With optPBE-vdW, we obtain for Be5Hf (P6/mmm) a volume of 10.3 Å³/atom.

Calculations on Ca6HfO8 (Fm-3m) with PET-OMat-S (machine-learned potential) yield a volume of 14.8 Å³/atom.

Calculations on Pb7SnS8 (Fm-3m) with DFT-r2SCAN yield a volume of 26.4 Å³/atom.

When K2TeO4 (Pnma) is measured, the volume is 18.52 Å³/atom (diffraction). With DFT-r2SCAN, we obtain for K2TeO4 (I-42m) a volume of 26.1 Å³/atom.